Calculated properties

Re2Al (I4/mmm) by RPBE -> near-Fermi-level density of states (DOS, window half-width ≈ 0.2 eV) 0.449 states/eV per atom, mean magnitude of the group velocity on the Fermi surface 4.870 10⁵ m/s
ordered HgS0.5Se0.5 (Cm, no. 8) by Stillinger-Weber (force field) -> V/N 27 Å³/atom
NiAs-type MgTe (P63/mmc), +2% biaxial strain in the (10-10) plane by GW (G0W0 from PBE) -> calculated minimum vertical band gap 2.916 eV; vs measured: unstrained MgTe (F-43m): band gap = 3.5 eV (quoted in the Experimental column of Table 1)
Ni3Sn2Bi2 (Cm, no. 8), -2% uniaxial strain along [100] by PBE -> near-Fermi-level density of states (DOS, window half-width ≈ 0.2 eV) 0.508 states/eV per atom, energy relative to the unstrained structure 2.733 meV/atom, uniaxial normal stress (compression negative) -2.100 GPa
ordered W0.5Mo0.5O2 (P-6m2, no. 187), -2% biaxial strain in the (0001) plane by PBEsol -> me* 0.66 m_0
Fe3Pt2 (P4/mmm) by SevenNet-l3i5 (machine-learned potential) -> bulk modulus 76 GPa
wurtzite ZnSe (P63mc), +1.5% biaxial strain in the (0001) plane by GLLB-SC -> me* 0.11 m_0; vs measured: unstrained ZnSe (zincblende, F-43m): electron mass = 0.14 m_e (300 K)
10H-zinc sulfide (P6_3mc, no. 186), started as P63mc (form 1) by PET-OMat-S+D3(BJ) (machine-learned potential) -> ΔEf -0.9 eV per atom; vs measured: ZnS (sphalerite, F-43m): formation enthalpy = -206 kJ/mol (298 K)
Zr6PtZn (Pm-3, no. 200) by SevenNet-0 (machine-learned potential) (remark: without LO-TO splitting) -> highest Γ-point phonon frequency 159 cm⁻¹
Cs2FBr (P4/mmm, no. 123) by PET-MAD-S 1.6 (machine-learned potential) (remark: without LO-TO splitting) -> highest Γ-point phonon frequency 153 cm⁻¹
ErVO3 (Pm-3m) by PBEsol -> ΔEf -2.9 eV per atom
BaF2 (Fm-3m), on the lattice of SrF2 by PBE+D3 -> calculated minimum vertical band gap 7.725 eV; vs measured: unstrained BaF2 (fluorite, Fm-3m): smallest direct gap = 11.0 eV (single crystal, Γ15-Γ1 interband transition, above exciton peak, reflection spectra)
FeCo2NiB4 (Pm), -1% uniaxial strain along [010] by PBEsol -> V/N 8 Å³/atom
TaW3S2Se6 (Pm, no. 6), +1.5% uniaxial strain along [001] by PBE+D3(BJ) -> calculated energy gap 0.0 eV
GaSb (P4/mmm), at 3 GPa by PET-OMAD-S (machine-learned potential) -> V/N 22 Å³/atom
ordered GeS0.125Se0.875 (Pm, no. 6), +3% biaxial strain in the (001) plane, other dimensions held by LAK -> calculated minimum vertical band gap 1.466 eV
LiAg2Al (Fm-3m, no. 225), on the lattice of LiAg2In by PBE -> C44 34.24 GPa, Voigt-Reuss-Hill Poisson ratio ν_VRH 0.243, longitudinal sound speed in the polycrystalline material 3.300 km s⁻¹, polycrystalline transverse sound velocity 1.924 km s⁻¹, Debye temperature from elastic wave velocities 240.7 K
ordered Zr0.5Ti0.5O2 (Cmmm, no. 65) by HSE06 -> calculated energy gap 3.6 eV; vs measured: Zr0.5Ti0.5O2 (alloy, Pbcn): band gap = 3.65 eV (diffuse reflectance at room temperature)
beta-silicon carbide, -3% biaxial strain in the (110) plane by PBEsol -> calculated minimum vertical band gap 4.023 eV; vs measured: unstrained SiC (3C, F-43m): smallest direct gap = 6.0 eV (298 K)
Ag3In3BiSb (Pm, no. 6) by revPBE -> near-Fermi-level density of states (DOS, window half-width ≈ 0.2 eV) 0.426 states/eV per atom
CdZn3O4 (Pm), -1.5% biaxial strain in the (001) plane by r2SCAN -> mh* (harmonic average over directions) 0.425 m_0
ZrS2, sheet by PBEsol -> mean distance to the closest neighbouring atom 2.568 Å, thickness d from the bottommost to the topmost atom 3.134 Å, cell parameter a 3.524 Å, average S-site bond length (3 nearest neighbors) 2.568 Å
TiSiC2 (P3m1) by PBEsol (remark: doubtful) -> static dielectric constant 23
Mg6HgTe7 (R3m, no. 160), on the lattice of Cd6HgTe7 by PBE -> mh* (harmonic average over directions) 0.248 m_0
ordered NiGe0.25Si0.75 (Pm, no. 6) by PBEsol -> shortest bond length from Ge to its first coordination sphere 2.324 Å, distance from Ge to its farthest first-shell neighbor 2.720 Å
yttrium monochloride, freestanding sheet by PBEsol -> near-Fermi-level density of states (DOS, window half-width ≈ 0.2 eV) 1.569 states/eV per atom
Mg2HfZrO6 (P4/mmm, no. 123) by SevenNet-0 (machine-learned potential) (remark: without LO-TO splitting) -> highest Γ-point phonon frequency 842 cm⁻¹
ZrMo2ReS8 (P3m1, no. 156), +1.2% biaxial strain in the (0001) plane by GFN1-xTB (tight binding) (remark: doubtful: it relaxed to a cell whose proportions differ from the given one's by over 8%) -> near-Fermi-level density of states (DOS, window half-width ≈ 0.4 eV) 0.266 states/eV per atom, energy relative to the unstrained structure 3.010 meV/atom, average in-plane stress (σxx + σyy)/2 (tensile > 0) 2.158 GPa
B3PAsSb (P3m1, no. 156) by PET-OMAD-S (machine-learned potential) -> V/N 14 Å³/atom
CoAg2Al (R-3m, no. 166) by PET-OMat-S (machine-learned potential) -> lowest zone-centre optic mode frequency (negative when imaginary) 54.80 cm⁻¹
In5AlPSb5 (Cm, no. 8), +1% uniaxial strain along [100] by PBE -> energy relative to the unstrained structure 0.455 meV/atom, uniaxial normal stress (compression negative) 0.440 GPa
MnFeAs (P4/nmm), +3% uniaxial strain along [110] by PBE -> mean transverse strain ε_trans -0.512 %